W3MoS7Se in P3m1, uniaxial strain ε = -1.5% along [1-100] | PBE+D3(BJ) | directionally averaged hole effective mass (harmonic mean) 0.889 m₀ | strain energy 3.039 meV/atom | uniaxial stress σ (positive in tension) -3.591 GPa
ordered Mg0.5Zn0.5O in R-3m, uniaxial strain ε = -1.5% along [11-20] | r²SCAN | strain energy 1.835 meV/atom | uniaxial stress σ (positive in tension) -4.174 GPa
CaCdGe in P-62m | GGA-PBEsol | volume 22.1 Å³/atom
KCdCl3 in Pm-3m | GGA-PBE | ρ 2.974 g/cc | average nearest-neighbor distance 2.838 Å | cell parameter a 5.241 Å | mean distance between the potassium site and the 12 closest atoms 3.706 Å; vs experiment: KCdCl3 (E24, Pnma): density = 3.33 g/cm³
LuAl3O6 in R3 | GGA-PBE | Voigt–Reuss–Hill shear modulus 100.3 GPa | polycrystalline Young's modulus (Hill) 255.4 GPa | C11 366.6 GPa | C12 158.1 GPa | C13 91.35 GPa | C33 299.7 GPa
ordered Sn0.5Si0.5O2 in R-3m | MACE-MPA-0 (machine-learned potential) | C44 5.46 GPa
ordered In0.75Al0.25Sb in Cm, 42% unlike-species pairs, Cm ordering | GGA-PBEsol | heat of formation -0.08 eV atom⁻¹
In2Ga2N3As in P3m1, under 3 GPa pressure | r2SCAN+D3(BJ) (remark: doubtful: the k-mesh, or the interpolation on it, may be too coarse) | electronic DOS in a window of about ±0.2 eV centered on the Fermi energy 0.169 states/eV per atom
SnCuO2, ultrathin sheet, +1.5% in-plane uniaxial strain perpendicular to the shortest lattice vector | SevenNet-l3i5 (machine-learned potential) | strain energy 1.170 meV/atom | σ2D (uniaxial, tensile positive) 0.673 N/m
BaSrRu2O6 in Amm2 | PW91 (remark: doubtful) | electronic density of states at the Fermi level N(EF) 0.634 states/eV per atom | spin polarisation of the electronic states near the Fermi level -6.98 % | highest spin moment of any atom 0.139 μ_B
PbCdSe2 in R3m | PBEsol+D3(BJ) (remark: doubtful: it includes the strain energy of another functional's geometry) | heat of formation -0.29 eV atom⁻¹
Mo4S5SeTe2 in Cm, (100) in-plane biaxial strain of +1.5%, no out-of-plane cell relaxation | PBE0@PBE | computed smallest direct gap 1.710 eV
GeSi2 in P3m1, uniaxial strain ε = +1% along [0001] | GGA-PBEsol | directionally averaged hole effective mass (harmonic mean) 0.167 m₀ | strain energy 1.055 meV/atom | uniaxial stress σ (positive in tension) 1.665 GPa
NaSnP in P63mc, ε_biax = +1% in the (10-10) plane | GGA-PBE | lowest optical phonon frequency at Γ (imaginary shown as negative) 29.55 cm-1
WNb3S8 in P-6m2, -1% biaxial strain in the (0001) plane | r²SCAN (remark: doubtful) | electronic DOS in a window of about ±0.4 eV centered on the Fermi energy 0.495 states/eV per atom
Ga2AlN3 in Cmc21, ε_biax = -0.8% in the (001) plane | MACE-MPA-0 (machine-learned potential) | strain energy 1.834 meV/atom | ⟨σ∥⟩ (tension positive) -3.305 GPa
ordered Cd0.5Zn0.5S in P3m1, 12% unlike-species pairs, P3m1 ordering | DFT-LDA | heat of formation -0.73 eV atom⁻¹
FeSi in F-43m | r²SCAN | electronic DOS in a window of about ±0.2 eV centered on the Fermi energy 0.902 states/eV per atom | average Fermi velocity 5.072 10⁵ m/s | spin polarisation of the electronic states near the Fermi level -41.86 % | highest spin moment of any atom 2.536 μ_B
FeSi-type RuSi in P213, under 4.5 GPa pressure | HSE (remark: doubtful: the step to a band edge, which was taken from another method's bands, may not hold here) | computed energy gap 0.65 eV; vs experiment: RuSi (P213) at ambient pressure: band gap = 0.26 eV (electrical transport)
6H-SiC, initial space group P63mc | GGA-PBE | volume 10.6 Å³/atom; vs experiment: volume = 10.36 Å³/atom (6-layer polytype, diffraction)
RuNiGe2 in Pmn21, -3% biaxial strain in the (010) plane | PET-OMat-S+D3(BJ) (machine-learned potential) | strain energy 13.58 meV/atom | ⟨σ∥⟩ (tension positive) -5.045 GPa
ScAl3C3 in P-6m2 | PET-OMat-S (machine-learned potential) | heat of formation 0.20 eV atom⁻¹
ordered Cd0.75Hg0.25S in P3m1, uniaxial strain ε = +2% along [11-20] | GGA-PBEsol | volume 25.1 Å³/atom
MgCaZnO3 in P3m1 | GGA-PBEsol | C33 203.1 GPa | C44 7.34 GPa
rock-salt TlCl in Fm-3m | r²SCAN | directionally averaged hole effective mass (harmonic mean) 0.478 m₀; vs experiment: TlCl (phase not stated): hole mass = 0.58 m_e (longitudinal, polaron mass, 100 ellipsoid, at 5 K or lower, cyclotron resonance)
LuGa3 in Pm-3m | r²SCAN | electronic DOS in a window of about ±0.2 eV centered on the Fermi energy 0.363 states/eV per atom | average Fermi velocity 8.324 10⁵ m/s | Voigt–Reuss–Hill shear modulus 47.24 GPa | polycrystalline Young's modulus (Hill) 119.0 GPa | C11 144.4 GPa | C12 51.42 GPa
NbMoS4 in P-6m2 | PBE+D3(BJ) | lowest optical phonon frequency at Γ (imaginary shown as negative) 29.85 cm-1
TaNbGa6 in P4/mmm | GGA-PBEsol | bulk modulus 143 GPa
La4MgOS6 in P63mc, lattice parameters set to La4MnOS6 values | GGA-PBE | average nearest-neighbor distance 2.559 Å | mean distance between the magnesium site and the 3 closest atoms 2.570 Å
ScGa3O6 in Cm, ε_biax = +2% in the (001) plane | GGA-PBEsol (remark: doubtful) | directionally averaged hole effective mass (harmonic mean) 2.533 m₀
CdZn5O6 in P3m1, ε_biax = -1% in the (0001) plane | GGA-PBE | strain energy 1.516 meV/atom | ⟨σ∥⟩ (tension positive) -1.883 GPa
InTe, ultrathin sheet, strained -1% along both in-plane axes | PET-OMAD-S (machine-learned potential) | strain energy 1.397 meV/atom | mean normal membrane stress (tension positive) -0.571 N/m